Calculated properties

Formula	Symmetry	experimental value	Theory	Result
ThFe4B	P6/mmm	-	r2SCAN	calculated density 9.34 g/cm^3; signed distance to the hull of all other phases (positive above) 30 meV/atom; cohesion energy 5.25 eV/atom; DOS at EF 0.47 per eV per atom
BiGeTe3	R-3	-	r2SCAN+D4	ΔEf -0.20 eV/atom
paramelaconite (Cu4O3)	-	volume = 12.09 Å³/atom (diffraction)	PBEsol	average volume per atom 11.7 Å^3/atom
Na2BSO4F3	P-1	-	r2SCAN	calculated density 2.69 g/cm^3; signed distance to the hull of all other phases (positive above) -15 meV/atom; cohesion energy 4.73 eV/atom
YAu3Ga2	Pnma	-	r2SCAN	net magnetic moment μ 0.00 μB/atom
GeSiS4	I-4	-	HSE06	calculated Eg 3.58 eV
Co3Os	P-6m2	-	r2SCAN	largest site-resolved magnetic moment 1.95 μB; net magnetization 0.00 T; magnitude of the spin polarization at the Fermi level 0.00 %; E(lowest non-FM order) − E(FM) -16.9 meV per magnetic atom
L21 Co2HfAl	-	saturation moment per atom = 0.205 μB	r2SCAN	largest site-resolved magnetic moment 1.17 μB; net magnetization 0.00 T; magnitude of the spin polarization at the Fermi level 0.00 %; E(lowest non-FM order) − E(FM) -37 meV per magnetic atom